Simulation summary

crystal	space group	system	theory	result	observed
CdZn4O5	I-4	(100) surface, 11.0 Å film	r²SCAN+D4	valence band maximum below the vacuum level 6.05 eV	-
C38-type MnAlGe	-	-	PET-OMat-S (machine-learned potential)	volume 14.9 Å³ per atom	volume 15.15 Å³/atom (diffraction)
MnFe5Ni6	C2/m	-	GAM	mean density of states in a window of roughly ±0.4 eV centred on EF 0.746 states/eV per atom; spin polarisation near the Fermi level -59.84 %; largest local spin magnetic moment μ_spin 3.344 Bohr magnetons	-
La2AgCu	P4/mmm, tetragonal	-	DFT (PBEsol)	lowest ω_opt(Γ) (< 0 if imaginary) 68.83 1/cm	-
Cs4H3Br	Pmmm, orthorhombic	-	DFT-LDA	E_form -0.69 eV atom⁻¹	-
NiCu6Zn	P4/mmm, tetragonal	-	r2SCAN meta-GGA	mean density of states in a window of roughly ±0.4 eV centred on EF 0.347 states/eV per atom	-
In4Ga4P3As5	P3m1, trigonal	tin atom occupying a phosphorus lattice site (next to 3 Ga and 1 In), 1 in every 9 substituted	HSE06 hybrid DFT	energy of substitution 1.63 eV	-
NbMnFeAl	F-43m, cubic	-	DFT-LDA	mean density of states in a window of roughly ±0.2 eV centred on EF 1.021 states/eV per atom; mean carrier speed at the Fermi energy 2.021 10⁵ m/s; spin polarisation near the Fermi level -59.13 %; largest local spin magnetic moment μ_spin 0.578 Bohr magnetons	-